First-principles data

compound & symmetry & system & functional & n(0) (IPA) & zero-frequency birefringence at the independent-particle level & observed \\
\hline
barium dititanate & Cmcm, #63 & gap: HSE06, wavelength: 589, thickness: 500 & r2SCAN with independent particles and HSE06's gap, at long wavelengths & 2.226 & 0.146 & - \\
pyrochlore yttrium hafnate & Fd$\bar{3}$m, #227 & gap: own, wavelength: 589, thickness: 500 & r2SCAN with independent particles and PBE0's gap, at long wavelengths & 1.939 & 0.000 & - \\
phenacite-type zinc germanate & - & gap: own, wavelength: 589, thickness: 500 & r2SCAN with independent particles and r2SCAN's gap, at long wavelengths & 1.83 & 0.027 & refractive index = 1.802 (at 589 nm, greatest principal value) \\
Zn$_{2}$WO$_{4}$ & Imm2, #44 & gap: G0W0, wavelength: 248, thickness: 500 & r2SCAN with independent particles and G0W0's gap, at long wavelengths & 2.35 & 0.511 & - \\
Ag2HgSiSeS3 & Cm & gap: HSE06, wavelength: 589, thickness: 500 & r2SCAN with independent particles and HSE06's gap, at long wavelengths & 2.582 & 0.091 & - \\
orthorhombic lithium gallium sulfide & - & gap: G0W0, wavelength: 589, thickness: 500 & r2SCAN with independent particles and G0W0's gap, at long wavelengths & 2.08 & 0.014 & - \\
calcio-olivine (C2S) & - & gap: HSE06, wavelength: 589, thickness: 500 & r2SCAN with independent particles and HSE06's gap, at long wavelengths & 1.652 & 0.007 & refractive index = 1.654 (powder, at 589 nm, greatest principal value, petrographic microscope), size of the birefringence = 0.012 (γ) \\
Sr$_{2}$TmNbO$_{6}$ & Imm2, #44 & gap: HSE06, wavelength: 193, thickness: 500 & r2SCAN with independent particles and HSE06's gap, at long wavelengths & 1.99 & 0.005 & - \\